Calculations on monoclinic TlCu3Se2 [No. 12] with HSE yield a calculated electronic band gap of 0.76 eV.
Calculations on W2Fe3P [P63/mmc] with GGA-PBEsol yield a unit-cell edge length a of 4.717 angstrom, a c-axis lattice parameter of 7.276 angstrom, a calculated density of 13.41 g/cm^3 and an average nearest-neighbour interatomic distance of 2.405 angstrom.
Calculations on orthorhombic MoSnTe4 [No. 36] with r2SCAN+rVV10 yield a calculated density of 6.804 g/cm^3, an average nearest-neighbour interatomic distance of 2.857 angstrom, a unit-cell edge length a of 3.953 angstrom, a length of lattice vector b of 15.99 angstrom, a c-axis lattice parameter of 11.20 angstrom and an average nearest-neighbor distance at the 8-coordinate Mo site of 2.872 angstrom.
In experiments on unstrained Co0.25Pt0.75 (Pm-3m), the saturation moment per atom is 0.61 μB. With BEEF-vdW, we obtain for L12-ordered CoPt3 (+1.5% axial strain along [110] at fixed cross-section) (remark: doubtful) a net magnetic moment μ of 0.78 Bohr magnetons per atom.
Calculations on FeRu4In5 [P4/mmm] with PBEsol+SOC yield a net magnetic moment μ of 0.23 Bohr magnetons per atom.
Calculations on trigonal Mo2S2SeTe [No. 156] ((0001) biaxial strain, ε = -3%) with MACE-MPA-0+D3(BJ) (machine-learned potential) yield an atomic volume of 19.0 Å3/atom.
Calculations on rhombohedral As2SSe2 [No. 166] with TM (remark: doubtful) yield a directionally averaged hole effective mass (harmonic mean) of 0.372 m₀.
With WC, we obtain for tetragonal SrNiMnGe2 [No. 119] a density of states N(E) averaged over approximately EF ± 0.2 eV of 0.602 states/eV per atom, a spin polarization near EF of 14.02 % and a maximum local spin moment of 2.845 μ_B.
With HSE06+D3, we obtain for HfTiSnS6 [R-3] (+1.5% uniaxial strain along [11-20]) a calculated electronic band gap of 1.03 eV.
Calculations on V5Se4 [I4/m] (+4.5% uniaxial strain along [100]) with PET-OMAD-S (machine-learned potential) yield a strain energy of 12.51 meV atom⁻¹ and a stress along the uniaxial loading direction (positive for tension) of 5.788 GPa.
As measured, Cu2CdSiTe4 (tetragonal, I-42m) has a density of 5.8811 g/cm³ (calculated from X-ray cell). Calculations on monoclinic Cu2CdSiTe4 [No. 5] with HSE yield a calculated density of 5.686 g/cm^3 and an average nearest-neighbour interatomic distance of 2.595 angstrom.
Calculations on trigonal ZrSn2Se6 [No. 163] (lattice parameters set to ZrSn2S6 values) with HSE06+D3(BJ) yield a calculated minimum direct band gap of 0.990 eV.